Crystal & Symmetry & Theory & V/N [Å³ per atom] & expt. \\
\hline
Zr₂Se & Cmcm & DFT-PBEsol & 21.1 & Zr2Se (Pnnm): volume 19.98 Å³/atom (diffraction) \\
FeSb₂ & Pnnm & MACE-MPA-0 (machine-learned potential) & 20.2 & volume 20.32 Å³/atom (diffraction) \\
Sn₂FeHf₆ & P6̄2m & DFT (r2SCAN) & 20.6 & - \\
PdAl & P213 & EAM (force field) & 16.1 & - \\
NbTaSc₂Ge₂ & P4̄m2 & DFT (r2SCAN) & 19.0 & - \\
V₂TiC₂ & Immm & DFT-PBEsol & 10.8 & - \\
cotunnite-type CaH₂ & - & DFT (r2SCAN) & 11.8 & volume 12.23 Å³/atom (293 K, diffraction) \\
PdNi₃Rh₈Ti₄ & I4/mmm & DFT (r2SCAN) & 13.5 & - \\
Ag2Ge4As3P3 & P1 & DFT-PBEsol & 22.1 & - \\
CuPt₄NiCo₄ & Cm & DFT (r2SCAN) & 12.9 & - \\
Cu₃Pt₂Ir₂ & P1̄ & DFT (r2SCAN) & 13.6 & - \\
PdTiHf₅Sb & Pmm2 & DFT-PBEsol & 19.4 & - \\